Calculated properties

According to HSE06@PBE, monoclinic ordered W₀.₅Mo₀.₅S₂ [Pm] has a theoretical band gap E_g of 1.32 eV. Experimentally, W0.5Mo0.5S2 (alloy, P63/mmc) has a band gap of 1.4 eV (photoluminescence at ambient conditions).
At the r²SCAN0 level, monoclinic ordered ZnGe₀.₅Si₀.₅N₂ [Pc] shows a theoretical band gap E_g of 4.85 eV.
At the DFT-LDA level, 2H-MoTe₂ shows a theoretical band gap E_g of 0.69 eV. In experiments on it, the band gap is 1.0 eV (single crystal, resistivity versus temperature).
At the HSE06@PBE level, the (112̄0) trigonal ordered In₀.₅Al₀.₅P₀.₅As₀.₅ surface [P3m1] (6.2 Å thick layer) shows a theoretical band gap E_g of 1.61 eV.